DFT results

Within PBE, brookite (TiO₂) is found to have a volume per atom of 11 Å3/atom. In experiments on it, the volume is 10.72 Å³/atom (diffraction).
FeNi in C2/m (-1.6% [001] uniaxial strain) was studied in PBE, where its volume per atom equals 11 Å3/atom. Experimentally, unstrained FeNi (P4/mmm) has a volume of 11.49 Å³/atom (diffraction).
Within SevenNet-0 (machine-learned potential), Cu2AlGaO4 in P-3m1 is found to have a volume per atom of 11 Å3/atom.
NbAs in I4₁md was studied in PET-OMAD-S (machine-learned potential), where its volume per atom equals 17 Å3/atom. In experiments on it, the volume is 17.39 Å³/atom (diffraction).